DFT results

Hg2Be3Se3Te2 (space group Cm, No. 8) was studied in r2SCAN meta-GGA, where its volume equals 23.7 Å³ per atom. Within r2SCAN meta-GGA, CaCO3 (space group P-1) is found to have a volume of 12.0 Å³ per atom. Experimentally, it has a volume of 11.35 Å³/atom (293 K, diffraction). Within DFT (PBEsol), LaFe2AsN (space group Cmcm, No. 63) is found to have a volume of 14.0 Å³ per atom. Pd8AuIn2 (space group Immm, No. 71) was studied in PET-OMat-S (machine-learned potential), where its volume equals 17.1 Å³ per atom. Within r2SCAN meta-GGA, Mn4FeRu3Ni4Ga4 (space group P-43m, No. 215) is found to have a volume of 12.5 Å³ per atom. cadmium monoxide (CdO) (space group I4/mcm, No. 140) was studied in DFT-LDA, where its volume equals 16.8 Å³ per atom. As measured, CdO (Fm-3m) has a volume of 12.95 Å³/atom (diffraction). Pd7InGe2 (space group I4/mmm, No. 139) was studied in PET-OMAD-S (machine-learned potential), where its volume equals 15.8 Å³ per atom. Within DFT (PBEsol), Fe6Co (space group I4/mmm, No. 139) is found to have a volume of 10.9 Å³ per atom.